Computed values

Formula; Space group; Theory; Remark; Result; observed
KAgLa2Se4; Imma; r2SCAN meta-GGA; -; V/N 29.5 Å3/atom; -
ordered CuAs0.5P1.5; P-1; HSE06 hybrid DFT; -; calculated band gap 1.28 eV; -
B8 BaO; -; HSEsol; -; calculated band gap 3.73 eV; BaO (NaCl structure, Fm-3m): band gap = 3.98 eV (2 K, direct, at X)
CsBePO4; P-3m1; r2SCAN meta-GGA; -; V/N 14.0 Å3/atom; CsBePO4 (Pnma): volume = 14.15 Å³/atom (diffraction)
TlIr5Se8; C2/m; r2SCAN+rVV10; -; V/N 21.3 Å3/atom; -
LiLa(CN2)2; P21/m; r2SCAN meta-GGA; -; enthalpy of formation -0.86 eV atom⁻¹; -
LiFe2N2; P-4m2; r2SCAN meta-GGA; -; net magnetic moment μ 0.00 μB/atom; -
Na3(BF4)I2; Cmc21; DFT (PBE); -; V/N 31.2 Å3/atom; -
MnO; P-43m; r2SCAN+U; -; V/N 16.7 Å3/atom; MnO (Fm-3m): volume = 10.97 Å³/atom (diffraction)
pyrite-type SiP2; Pa-3; r2SCAN meta-GGA; -; "volumetric mass density 3.18 g/cc; signed distance to the hull of all other phases (positive above) 14 meV atom⁻¹; cohesive energy 3.96 eV atom⁻¹; density of states at the Fermi energy 0.12 per eV per atom"; -
Li5CrBr8; Cmmm; r2SCAN meta-GGA; the magnetic order is undecided; "largest site-resolved magnetic moment 2.87 Bohr magnetons; magnetization 0.11 T; energy change from FM to the most stable non-FM ordering 0.0 meV per magnetic atom"; -
CaMnIrO6; Fdd2; r2SCAN meta-GGA; -; V/N 12.3 Å3/atom; -
Si4As2S11; Cm; r2SCAN meta-GGA; -; enthalpy of formation -0.54 eV atom⁻¹; -
Fr2CsAgAt4; I-42m; r2SCAN+rVV10; -; V/N 49.0 Å3/atom; -
rhombohedral PbZrO3; R3c; r2SCAN+rVV10; -; "volumetric mass density 8.04 g/cc; signed distance to the hull of all other phases (positive above) 27 meV atom⁻¹; cohesive energy 6.29 eV atom⁻¹"; PbZrO3 (Pbam): density = 8.3 g/cm³
Ag2ZrIn; Fm-3m; r2SCAN meta-GGA; -; enthalpy of formation -0.16 eV atom⁻¹; -